DFT results

Formula  Symmetry  Case  Theory  Atomic volume [Å³/atom]  measured
Ni12AlBi3  P4/mmm  -  HSE06  12.8  -
Ti3RuPt2Si3  P3m1  -  PBEsol  16.7  -
Sn4HgS5  R-3m  -  MACE-MPA-0 (machine-learned potential)  24.2  -
InAlPAs  P3m1  -  PBEsol  24.1  -
Ga4NPAs2  C2  -  GFN1-xTB (tight binding)  20.4  -
C3H6N8  P-1  at p = 1 GPa  r²SCAN+D3(BJ)  8.0  C3H6N8 (P-1) at ambient pressure: volume 8.57 Å³/atom (150 K, diffraction)
ordered BaMnRhAs1.5P0.5  C2  -  PET-MAD-S 1.6 (machine-learned potential)  20.6  -
simple cubic barium bismuthate  -  at p = 4 GPa  r2SCAN  16.2  BaBiO3 (C2/m) at ambient pressure: volume 16.42 Å³/atom (diffraction)
Ru2As3P  Pm  +1.2% biaxial strain in the (001) plane  PET-OMAD-S (machine-learned potential)  16.3  -
La2YIn3Se6  C2/m  -  PBEsol  29.2  -
InVO4 (indium vanadate)  Cmcm  at p = 10 GPa  PBEsol  12.0  InVO4 (Cmcm) at ambient pressure: volume 13.53 Å³/atom (diffraction)
Ru6Cd5P  Immm  -  r2SCAN  16.0  -
BaCuSnF6  C2  -  SevenNet-0 (machine-learned potential)  18.8  -
Sn3GeO8  Immm  -1.6% biaxial strain in the (001) plane  rigid-ion Morse (force field)  11.0  -
YWO4  Cmmm  (010) biaxial strain, ε = +1.5%  LDA  12.9  -
Ta3Cr5  P4/mmm  -  MACE-MPA-0 (machine-learned potential)  14.2  -
thiourea (CH4N2S)  Pnma  at 2 GPa  r²SCAN+D4  9.4  CH4N2S (Pnma) at ambient pressure: volume 11.27 Å³/atom (diffraction)
CaC2 (calcium carbide)  I4/mmm  at p = 2 GPa  PBEsol  15.0  CaC2 (P-1) at ambient pressure: volume 16.32 Å³/atom (diffraction)
Ti2MoTe6  P-6m2  -  r²SCAN+rVV10  28.1  -
Ag3CuRu2  Amm2  (001) biaxial strain, ε = -0.75%  CHGNet 0.3.0 (machine-learned potential)  15.8  -
Co  P4132  -  r2SCAN  10.9  Co (Fm-3m): volume 11.17 Å³/atom (diffraction)
Ti5Mo6Cu  Immm  -  PBEsol  15.0  -
Fe3Sn2  R-3m  (0001) biaxial strain, ε = +3%  MACE-MPA-0 (machine-learned potential)  17.0  -
ZrWS3Se  Pm  +3% uniaxial strain along [001]  rev-vdW-DF2  20.5  -